Calculated properties

Within DFT-HSE06, CuScHf (I4mm, #107) is found to have a calculated E_gap of 0.00 eV.

In the lab, unstrained Ga2Te3 (sphalerite type, F-43m) shows a band gap of 1.1 eV. gallium(III) telluride (I41md, #109) (+1.5% biaxial strain parallel to (001)) was studied in DFT-HSE06, where its calculated E_gap equals 1.77 eV.

Ca2Al3 (Immm) was studied in r2SCAN+D3(BJ)-ATM, where its calculated E_gap equals 0.00 eV.

Ga2In3P3Sb2 (R3m, #160) (uniaxial strain ε = +2% along [1-100]) was studied in DFT-HSE06, where its calculated E_gap equals 0.00 eV.

Within DFT-HSE06, PdSiTe (F-43m, #216) (at the lattice parameters of PdGeTe) is found to have a calculated E_gap of 0.00 eV.

ZnHgSSe (P63mc, #186) was studied in N12-SX, where its calculated E_gap equals 1.25 eV.

ZrSn2S3Se3 (P3m1) was studied in r2SCAN+rVV10, where its calculated E_gap equals 0.86 eV.

Within evGW0@r2SCAN, ScRbCs2F6 (Fm-3m, #225) (at the lattice parameters of Cs2RbAlF6) is found to have a calculated E_gap of 11.12 eV.

Al5As3Se3 (Pmm2, #25) was studied in DFT-HSE06, where its calculated E_gap equals 2.13 eV.

ZnBeMgSe3 (P3m1, #156) was studied in PBEsol+D3(BJ), where its calculated E_gap equals 1.98 eV.

In experiments on MnS2 (Pa-3), the band gap is 2.0 eV (approximate value quoted from Zhou et al.). Within DFT-HSE06, manganese disulfide (R-3m, #166) is found to have a calculated E_gap of 0.30 eV.

Within HISS+SOC, lithium uranate (I4/mmm, #139) is found to have a calculated E_gap of 4.28 eV.

TaS2H (R3m, #160) was studied in DSH, where its calculated E_gap equals 2.99 eV.

As measured, unstrained InS (orthorhombic, Pnnm) has a band gap of 2.11 eV (single crystal, 10 K, optical absorption). indium monosulfide (Pnnm, #58) (-1% biaxial strain parallel to (100)) was studied in DFT-HSE06, where its calculated E_gap equals 2.38 eV.

Ag2MgSiO4 (C2/m) was studied in DFT-HSE06, where its calculated E_gap equals 2.35 eV.

Within TASK, Al5P3AsSb (R3m, #160) is found to have a calculated E_gap of 0.82 eV.

Within DFT-HSE06, YLaSbSe (P2/m, #10) is found to have a calculated E_gap of 0.00 eV.

CaLiAs (P-6m2, #187) was studied in WC, where its calculated E_gap equals 0.25 eV.

Within N12-SX, Sb4Se3 (Pnma, #62) is found to have a calculated E_gap of 1.90 eV.

CdHfO3 (R-3) (on the lattice of CaHfO3) was studied in DFT-HSE06, where its calculated E_gap equals 4.43 eV.

boron phosphate (F-43m, #216) was studied in MS0, where its calculated E_gap equals 6.52 eV.

Within r2SCAN+SOC, ZnBaSr4 (P4/mmm, #123) is found to have a calculated E_gap of 0.00 eV.

PbSi7C2Ge6 (Imm2, #44) (ε = +1.6% along [001], all other strain components zero) was studied in DFT-HSE06, where its calculated E_gap equals 0.00 eV.

Experiment gives GaAs0.5Sb0.5 (alloy, F-43m) a band gap of 0.81 eV. Ga2AsSb (P3m1) was studied in r2SCAN+D3(BJ), where its calculated E_gap equals 0.00 eV.

Al4NP3 (Amm2, #38) (at the lattice parameters of Ga4NP3) was studied in HSE12, where its calculated E_gap equals 0.74 eV.

Within DFT-PBEsol, GeC (P42/mnm) is found to have a calculated E_gap of 2.10 eV.

InPd6Zr (P4/mmm, #123) was studied in HISS, where its calculated E_gap equals 0.00 eV.

Measurements on unstrained VSi2 (P6222) find a band gap of 0 eV (a metal, no gap). Within DFT (LDA), vanadium disilicide (Cmcm, #63) (at the lattice parameters of TiSi2) is found to have a calculated E_gap of 0.00 eV.

Sc2CH2 (P-3m1) was studied in r2SCAN+rVV10, where its calculated E_gap equals 0.00 eV.

LaCaAsS (R3m, #160) was studied in DD-RSH-CAM+SOC, where its calculated E_gap equals 1.20 eV.

Within r2SCAN-L, CuTeF6 (Fm-3m, #225) is found to have a calculated E_gap of 0.00 eV.

Within optB88-vdW, NaGeSb (P63mc, #186) is found to have a calculated E_gap of 0.00 eV.